Calculated properties

compound; space group; system; functional; remark; result; measured
CaTiO2S; P3m1; -; r2SCAN meta-GGA; doubtful; mean electron mass 1.92 m_e; -
LaSi2TaO8; I-4; -; MACE-MPA-0 (machine-learned potential); without LO-TO splitting; top optical phonon 820 cm-1; -
Sr3Mn2SbO8; Pmm2; -; PBE+U; -; energy of formation -2.48 eV/atom; -
W2GeSi3; Cmmm; -; DFT (PBEsol); -; energy of formation -0.33 eV/atom; -
CdCl2; R-3m; +1.5% uniaxial strain along [1-100]; LAK; -; calculated band gap 4.27 eV; unstrained CdCl2 (R-3m): band gap 6.4 eV (single crystal, near-normal-incidence reflectance)
3R-MoS2; R3m; -; PET-MAD-S 1.6+D3(BJ) (machine-learned potential); -; volume 17.8 Å³/atom; volume 17.68 Å³/atom (diffraction)
cobalt(III) phosphate (CoPO4); P3121; -; HSE03; -; largest spin moment on one atom 3.008 μB; CoPO4 (Pnma): ordered moment 3.1 μB (for Co, neutron powder diffraction)
NaBiS2; R-3m; at 3 GPa; GW (G0W0 from PBE); -; calculated smallest direct gap 2.207 eV; NaBiS2 (alloy, Fm-3m): band gap 1.4 eV (nanostructure, optical absorption)
PZT 50/50 (Pb2ZrTiO6); Pmm2; -; r2SCAN meta-GGA; -; lowest optical phonon at the zone centre (negative if imaginary) 30.10 cm⁻¹; -
CsNaCd8As6; Pmmm; -; DFT (PBE); -; volume 27.6 Å³/atom; -
Mn3Co3GaSi; P4mm; -; optB86b-vdW; -; energy of formation -0.17 eV/atom; -
Zr3Nb3CN5; Cm; at the lattice parameters of Ta3Nb3CN5; r2SCAN meta-GGA; -; density of states within about 0.4 eV of the Fermi level 0.333 states/eV per atom; -
monoclinic zirconia; P21/c; (001) plane strained biaxially by -4.5%; DFT (PBEsol); -; volume 11.1 Å³/atom; unstrained ZrO2 (P21/c): volume 11.74 Å³/atom (diffraction)
scandium aluminate (ScAlO3); C2/m; -; DFT (PBE); -; calculated band gap 4.09 eV; -
CdZnO2; R-3m; at the lattice parameters of MgZnO2; r2SCAN meta-GGA; -; hole mass (harmonic mean over directions) 0.689 m_e; -
zinc-blende indium antimonide; F-43m; -; MACE-MPA-0 (machine-learned potential); -; "shear modulus (Hill average) 16.91 GPa; Young's modulus (Hill average) 44.49 GPa; elastic constant C11 52.43 GPa; elastic constant C12 34.07 GPa; elastic constant C44 25.43 GPa; Poisson's ratio (Hill average) 0.316"; shear modulus 23 GPa (isotropic average), Young's modulus 61.9 GPa (zincblende, isotropic polycrystal average), C11 67.2 GPa (zincblende, 298 K), C12 36.7 GPa (single crystal, 298 K, adiabatic), C44 30.2 GPa (single crystal, 300 K), Poisson's ratio 0.298 (isotropic average of measured elastic constants)
GaScSi2O7; C2; -; DFT (PBE); -; elastic Debye temperature 631.7 K; -
titanium dioxide (TiO2); P42/nmc; at the lattice parameters of ZrO2; rigid-ion Morse (force field); without LO-TO splitting; top optical phonon 835 cm-1; unstrained TiO2 (rutile, P42/mnm): highest zone-centre phonon 826 cm⁻¹ (single crystal, B2g mode)
Al2NAs; P3m1; -; PBE+D3(BJ); -; "density 4.236 g/cm³; mean distance to the nearest neighbour 2.236 Å; lattice constant a 3.041 Å; lattice constant c 13.99 Å; mean distance from the As site to its first shell of neighbours 2.652 Å"; -
Si2SeCTe5; P3m1; -; rev-vdW-DF2; doubtful: the result may have an error that comes from the set-up or the analysis; mean distance from the Si site to its first shell of neighbours 2.852 Å; -
CsO3Cl; R3m; (11-20) plane strained biaxially by -0.75%; DFT (PBE); without LO-TO splitting; top optical phonon 878 cm-1; -
Nb2CSi; Pmmn; at the lattice parameters of Hf2CSi; LAK; -; density of states within about 0.2 eV of the Fermi level 0.477 states/eV per atom; -
Sn2Ge3Te5; Cm; -; DFT (PBE); -; "lattice constant a 14.53 Å; lattice constant b 4.333 Å; lattice constant c 11.10 Å; density 6.039 g/cm³; mean distance to the nearest neighbour 2.921 Å; β of the conventional cell 120.6 °"; -
Sc2InN3; Immm; (001) plane strained biaxially by +1.2%; DFT (PBE); -; calculated band gap 1.16 eV; -